Compound & Symmetry & System & observed & Theory & Remark & Result \\
\hline
monoclinic Sc5InN6 & C2/m & +1% biaxial strain parallel to (100) & - & WC & - & elastic strain energy 3.190 meV atom⁻¹; mean biaxial stress (tension positive) 4.389 GPa \\
HfZrO4 & C2/m & +0.5% biaxial strain in the (010) plane & - & PBE & - & computed lowest direct band-gap energy E_dir 3.622 eV \\
tetragonal Ca2BiTaO6 & I4/m & under 5 GPa pressure & - & HSE06@PBE & - & computed energy gap 3.7 eV \\
trigonal ordered In1.5Ga1.5BN4 & P3m1 & - & - & MACE-MPA-0 (machine-learned potential) & without LO-TO splitting & highest-frequency Γ mode without LO–TO splitting 1045 cm-1 \\
B2NAs & R3m & - & - & PBEsol & without LO-TO splitting & highest-frequency Γ mode without LO–TO splitting 975 cm-1 \\
orthorhombic RuCuAl2 & Cmme & ε_[100] = -2.4%, uniaxial & - & MACE-MPA-0 (machine-learned potential) & - & elastic strain energy 8.231 meV atom⁻¹; uniaxial tensile stress (negative in compression) -8.422 GPa \\
trigonal VMoS3Se & P3m1 & - & - & PBE+D3(BJ) & - & net magnetization 0.1 μ_B/atom \\
HgZn7Te8 & Pm & - & - & SevenNet-0 (machine-learned potential) & - & ΔE_f -0.5 eV atom⁻¹ \\
TlInNP & R3m & at 6 GPa & - & PBEsol & - & volume strain ε_V -6.304 % \\
BaPd2P2 & I4/mmm & started as C2/m & - & PBE & - & cell volume per atom 20 Å³ per atom \\
wurtzite InN & - & - & volume = 15.39 Å³/atom (diffraction) & LDA & - & cell volume per atom 15 Å³ per atom \\
PtNi2TeO6 & R3 & -1.6% uniaxial strain along [11-20] & - & MACE-MPA-0 (machine-learned potential) & - & elastic strain energy 1.226 meV atom⁻¹; uniaxial tensile stress (negative in compression) -2.062 GPa \\